Simulation summary

PBEsol run on ordered Ge1.5Si1.5N4 in R3, No. 146, -2.4% uniaxial strain along [0001] finished: volume = 10.3 Å^3/atom
PBE run on Cu2HgSiSe4 in I-4, No. 82 finished: volume = 23.4 Å^3/atom
MACE-MPA-0 (machine-learned potential) run on Al5InN6 in P2/m finished: volume = 9.3 Å^3/atom
PW91 run on Sn3N4 in I-43d finished: volume = 15.3 Å^3/atom
PET-OMat-S (machine-learned potential) run on Ga2Al2AsSb3 in R3m, No. 160, -2.25% uniaxial strain along [0001] finished: volume = 28.0 Å^3/atom
SevenNet-l3i5 (machine-learned potential) run on Nb4BPTe2 in P-3m1, No. 164 finished: volume = 18.3 Å^3/atom
PET-OMAD-S (machine-learned potential) run on Sc3InAl2N6 in P3m1, No. 156, at 4 GPa finished: volume = 10.2 Å^3/atom
optB88-vdW run on Li2BiAsO6 in P4/m, No. 83, at 6 GPa finished: volume = 11.5 Å^3/atom
PET-OMat-S (machine-learned potential) run on half-Heusler ZrCoSb finished: volume = 18.9 Å^3/atom
PBEsol run on ordered In0.75Ga0.25P in Pmmm, No. 47 finished: volume = 19.9 Å^3/atom
PET-MAD-S 1.6 (machine-learned potential) run on In3GaP3As in Pmm2, No. 25 finished: volume = 24.9 Å^3/atom
r2SCAN run on alpha-silver antimony disulfide in C2/c, No. 15, -0.75% uniaxial strain along [001] finished: volume = 24.1 Å^3/atom [experiment: unstrained AgSbS2 (C2/c): volume = 23.17 Å³/atom (diffraction)]
MACE-MPA-0+D3(BJ) (machine-learned potential) run on CaMgCd2Cl8 in P2/m, No. 10 finished: volume = 24.3 Å^3/atom
PBE+D4 run on AuInTe2 in P-6m2, No. 187 finished: volume = 34.2 Å^3/atom
PBE run on Bi2Al4O9 in Pbam, +1% uniaxial strain along [010] finished: volume = 12.4 Å^3/atom [experiment: unstrained Bi2Al4O9 (Pbam): volume = 11.91 Å³/atom (diffraction)]
GFN1-xTB (tight binding) run on ordered WS0.75Se1.25 in P3m1, No. 156, -2% biaxial strain in the (0001) plane (remark: doubtful: it relaxed to a cell whose proportions differ from the given one's by over 8%) finished: volume = 17.5 Å^3/atom
SevenNet-0 (machine-learned potential) run on CoNi2Si6 in P-3m1, No. 164, -1.2% uniaxial strain along [0001] finished: volume = 13.2 Å^3/atom
r2SCAN run on Nb3VO8 in Cmmm, No. 65, +2.4% uniaxial strain along [001] finished: volume = 11.6 Å^3/atom
r2SCAN run on MoAl5 in P6322, No. 182, -1% uniaxial strain along [0001] finished: volume = 15.0 Å^3/atom [experiment: unstrained MoAl5 (P6322): volume = 15.43 Å³/atom (diffraction)]
MACE-MPA-0 (machine-learned potential) run on HfSi5N8 in R-3m, No. 166 finished: volume = 9.3 Å^3/atom
PBE run on Al3PAs2 in I-4m2, No. 119 finished: volume = 22.7 Å^3/atom
LDA run on TiMoN2 in P-6m2, No. 187, at 4 GPa finished: volume = 9.2 Å^3/atom
LDA run on In2Cu in Fm-3m, No. 225 finished: volume = 19.5 Å^3/atom
PET-OMat-S (machine-learned potential) run on FeNiO3 in R-3, No. 148 finished: volume = 10.2 Å^3/atom
PBE run on cuprite red copper oxide, -1.2% biaxial strain in the (111) plane finished: volume = 13.3 Å^3/atom [experiment: unstrained Cu2O (Pn-3m): volume = 12.96 Å³/atom (diffraction)]
r2SCAN run on W3MoIr2Cu2 in Pm, No. 6 finished: volume = 14.4 Å^3/atom
PET-OMAD-S (machine-learned potential) run on ZrPtCo2Si4 in Pm, No. 6, at 8 GPa finished: volume = 13.0 Å^3/atom
PBEsol run on TaC in P63mc finished: volume = 13.7 Å^3/atom [experiment: TaC (Fm-3m): volume = 11.04 Å³/atom (diffraction)]
PET-OMat-S (machine-learned potential) run on WTiO4 in Cmmm, No. 65, -1.2% uniaxial strain along [001] (remark: doubtful: it relaxed to a cell whose proportions differ from the given one's by over 8%) finished: volume = 11.5 Å^3/atom
rVV10 run on SnSi2C3 in P3m1 finished: volume = 13.2 Å^3/atom
PBEsol run on ordered Mg0.5Zn0.5O in P-4m2, No. 115, at 15 GPa finished: volume = 10.1 Å^3/atom
PBE run on Pb2HfTiO6 in Pmm2, No. 25, +1% biaxial strain in the (001) plane finished: volume = 13.9 Å^3/atom